First-principles data

Q: What does r2SCAN-L give for TaMoIr10 (C2/m, #12)?
A: The E_f is -0.3 eV per atom.

Task: estimate the AM05 result for CuAg2VTe4 (P-42m).
Answer: E_f 0.0 eV per atom

Q: What does r2SCAN+SOC give for Sc3In4Si2 (P-62m, #189)?
A: The E_f is -0.3 eV per atom.

Task: estimate the PBEsol+SOC result for V2Fe (C2/c, #15) (in the Mn2Fe lattice).
Answer: average DOS within approximately ±0.2 eV of the Fermi level 1.303 states/eV per atom

Q: What does PBEsol give for CoPtSi4 (P4/mmm, #123) (pressurized to 9 GPa)?
A: The V/N is 13 Å³/atom.

Q: What does GFN1-xTB (tight binding) give for Ga7NP6 (I-4m2, #119)?
A: The V/N is 21 Å³/atom.

Q: What does SG4 give for ordered K0.25Rb0.75BrF (Amm2, #38)?
A: The harmonic average of the effective mass of holes over crystal directions is 2.061 m₀.

Task: estimate the PBEsol result for ZrNiSi4 (R-3m).
Answer: B0 141 GPa

Q: What does HSEsol give for Ca2V2O7 (P-1, #2)?
A: The calculated band-gap energy is 4.5 eV.
In experiments on it, the band gap is 2.67 eV (powder, UV-visible absorption edge).

Q: What does LDA give for ordered Rb0.5K2.5P (P3m1, #156) (-1.5% (0001) biaxial strain)?
A: The energy relative to the unstrained structure is 2.272 meV atom⁻¹ and the average in-plane normal stress (+ tensile, − compressive) is -0.731 GPa.

Task: estimate the N12 result for BaAl2SiSn (P3m1, #156).
Answer: E_f -0.1 eV per atom

Q: What does rVV10 give for ordered Ge0.75Si0.25 (Pmma, #51) (+1.5% (010) biaxial strain)?
A: The lowest ω_opt(Γ) (< 0 if imaginary) is 67.47 cm-1.

Task: estimate the LDA result for scheelite-type LuVO4 (I41/a) (at 5 GPa).
Answer: calculated band-gap energy 2.5 eV
When LuVO4 (I41/amd) at ambient pressure is measured, the band gap is 3.8 eV (single crystal).

Task: estimate the HSE06 result for Cs2Al2P2S (C2/m, #12) ((001) biaxial strain, ε∥ = +2%, ε⊥ = 0).
Answer: ⟨dNN⟩ 2.652 Å, shortest bond length from Cs to its first coordination sphere 3.389 Å and distance from cesium to the furthest atom in its first coordination sphere 3.389 Å

Task: estimate the N12 result for MgCdZn2Te4 (R3m).
Answer: harmonic average of the effective mass of holes over crystal directions 0.255 m₀

Q: What does LDA give for ordered Cd2Ta0.5Nb0.5N3 (C2, #5)?
A: The calculated band-gap energy is 0.9 eV.

Q: What does AM05 give for AgSnGaF6 (P312, #149) (pressurized to 10 GPa)?
A: The calculated band-gap energy is 2.3 eV.

Task: estimate the LDA (VWN) result for TaRuNiCu (Pmmm) (on the lattice of TaRuPtCu).
Answer: net magnetic moment μ 0.0 μB per atom

Q: What does r2SCAN give for ordered MgS0.2Se0.8 (I4/mmm, #139) (-1.5% (001) biaxial strain)?
A: The energy relative to the unstrained structure is 4.273 meV atom⁻¹ and the average in-plane normal stress (+ tensile, − compressive) is -2.378 GPa.

Q: What does PBEsol give for CsInO2 (R3m, #160)?
A: The ΘD (elastic) is 297.4 K.

Q: What does HSE06 give for Ba3Hf2O7 (I4/mmm, #139) (+1.5% (100) biaxial strain)?
A: The calculated band-gap energy is 5.1 eV.

Task: estimate the r2SCAN+rVV10 result for ScZr4 (I4/m, #87).
Answer: E_f 0.0 eV per atom

Q: What does vdW-DF3-opt2 give for YScAg2 (Fm-3m)?
A: The average DOS within approximately ±0.2 eV of the Fermi level is 0.747 states/eV per atom and the mean carrier speed at the Fermi energy is 4.264 10⁵ m/s.

Q: What does r2SCAN give for Ni7Ge (Fm-3m, #225)?
A: The a-axis length is 7.020 Å, the volumetric mass density is 9.284 g/cc and the ⟨dNN⟩ is 2.482 Å.

Task: estimate the optPBE-vdW result for AuCuInGaTe2Se2 (P1, #1) (remark: doubtful: so small a gap may close between the k-points).
Answer: calculated band-gap energy 0.0 eV

Q: What does HISS give for Al4CO4 (I-4, #82)?
A: The lowest ω_opt(Γ) (< 0 if imaginary) is 280.5 cm-1.

Task: estimate the HSE12s+SOC result for LiAg2Si (Fm-3m, #225) (in the LiCu2Si lattice).
Answer: average DOS within approximately ±0.2 eV of the Fermi level 0.170 states/eV per atom and mean carrier speed at the Fermi energy 14.18 10⁵ m/s

Task: estimate the PBEsol result for RbTl2NbSe4 (I-42m, #121).
Answer: lowest ω_opt(Γ) (< 0 if imaginary) 23.83 cm-1, average electronic part of the relative permittivity 7.051, orientationally averaged refractive index in the long-wavelength limit 2.655 and double refraction (ne − no) -0.449

Q: What does MS-PBEl give for Pd3In (P63/mmc, #194)?
A: The calculated band-gap energy is 0.0 eV.

Q: What does Stillinger-Weber (force field) give for CdHgZnTe3 (Imm2, #44)?
A: The V/N is 32 Å³/atom.

Task: estimate the SG4 result for As2S2Se (R-3m, #166) (remark: doubtful).
Answer: average electronic part of the relative permittivity 22.84 and orientationally averaged refractive index in the long-wavelength limit 4.779
In experiments on As2S2Se (amorphous), the refractive index is 2.55 (at 1550 nm).

Task: estimate the OFR2 result for Fr2Na3Br2Cl3 (Cm).
Answer: V/N 31 Å³/atom